[PBEsol] Mn₂LaSi₂ (I4/mmm): atomic volume = 16 Å³/atom; vs measured: volume = 17.96 Å³/atom (diffraction)
[r²SCAN+D3(BJ)] HgMgS₂ (R3̄m): reciprocal of the direction-averaged inverse hole effective mass = 1.097 mₑ
[PBEsol] In₂MgGeN₄ (I4̄2m), -0.5% (100) biaxial strain: lowest optical phonon frequency at Γ (imaginary shown as negative) = 138.4 cm⁻¹
[r2SCAN] η-Ti₃N₂ (R3̄m), 10 GPa: lattice parameter a = 2.954 Å, length of lattice vector c = 21.22 Å, density ρ = 5.330 g/cm3, mean nearest-neighbour (NN) spacing = 2.069 Å, min. N–1NN distance = 2.061 Å, first-shell N bond distance (max.) = 2.099 Å
[optPBE-vdW] CrHfAs2 (P-3m1): atomic volume = 19 Å³/atom
[r2SCAN] SnZrBa₂O₆ (Fm3̄m), 1.5 GPa: lowest optical phonon frequency at Γ (imaginary shown as negative) = 80.32 cm⁻¹, ε_∞ (isotropic average) = 4.270, long-wavelength index of refraction (isotropic average) = 2.066, birefringence n_∥ − n_⊥ relative to the optic axis = 0.000
[PBEsol] PdCaP₂O₆ (R3) (remark: doubtful): length of lattice vector c = 16.08 Å
[PBEsol] In8Bi7P (F-43m): atomic volume = 36 Å³/atom
[r2SCAN] anti-ThCr2Si2-type BiLa₂O₂: N(E) within ~0.2 eV of E_F = 0.154 states/eV per atom
[AM05] MoNi3 (P63/mmc): enthalpy of formation = -0.1 eV per atom
[PBEsol+DMFT] Al₄Pt₂Co (R3̄m), +2.4% (0001) biaxial strain: long-time d-shell moment in the paramagnet (maximum over sites) = 0.119 μ_B, instantaneous d-shell moment (maximum over sites) = 1.371 μ_B, m*/m_band = 1.159
[HSE06] Rb2HI (P4/mmm): theoretical E_g = 3.7 eV
[r2SCAN] PtNi₄Ti (F4̄3m): enthalpy of formation = -0.4 eV per atom
[r2SCAN] RbRhO2 (R-3m) (remark: doubtful: two programs disagree under PBEsol): electron effective mass = 1.82 mₑ
[PBEsol] InCdTlI₆ (P312): enthalpy of formation = -0.7 eV per atom
[HSE06] FeLaF₆ (Fm3̄m), biaxially strained by +1.6% in the (110) plane, cell otherwise fixed: net magnetic moment μ = 0.6 Bohr magnetons per atom